crystal  symmetry  system  expt.  theory  remark  computed band gap E_g [eV]
Sc2Si4O11  P-1  +1.6% uniaxial strain along [100], other dimensions held  -  GW (G0W0 from HSE06)  -  7.70
BaSr2Ca3O6  C2  -  -  HSE  -  4.06
CoNi  Pmma  under 20 GPa pressure  -  HSE12  -  0.00
VWMoPd  P4mm  P4mm order with 29% unlike pairs  -  HSE  -  0.00
Ti2TaNbCo4Al4  Cm  +1.5% biaxial strain in the (001) plane  -  GGA-PBEsol  -  0.00
C2H6O6  P21/c  at 6 GPa  -  DD-RSH-CAM  -  8.18
stannite Ag₂ZnSiSe₄  -  -  -  CAM-B3LYP  -  3.99
W₂FeB₂  P4/mbm  -  -  GGA-PBEsol  -  0.00
In₂Se₅  Cc  [100] axis strained uniaxially by -1%  -  r²SCANh  -  2.00
C52H46S4  P-1  -  -  HSE06+D3  -  2.66
2H-NbSe₂  -  [11̄00] axis strained uniaxially by +3%  unstrained NbSe2 (P63/mmc): band gap = 0 eV (a metal, no gap)  MS-B86bl  -  0.00
Fr₂TeCl₆  Fm3̄m  ε_biax = +2.4% in the (110) plane, all other strains zero  -  HSE  -  3.66
YNi₂B₂C  I4/mmm  shear strain of +1.5% between the [001] and [100] directions  unstrained YNi2B2C (I4/mmm): band gap = 0 eV (a metal, no gap)  revTPSS  -  0.00
UFe₄Al  F4̄3m  -  -  rMS-RPBEl  doubtful  0.00
Sc₆S₂Se₂Te₅  C2/m  under 0.5 GPa pressure  -  DFT-LDA  -  0.43
wurtzite InP  P63mc  -2.4% biaxial strain in the (10-10) plane  InP (P63mc): band gap = 1.42 eV (nanostructure, 300 K, photoluminescence)  GGA-PBEsol  -  0.70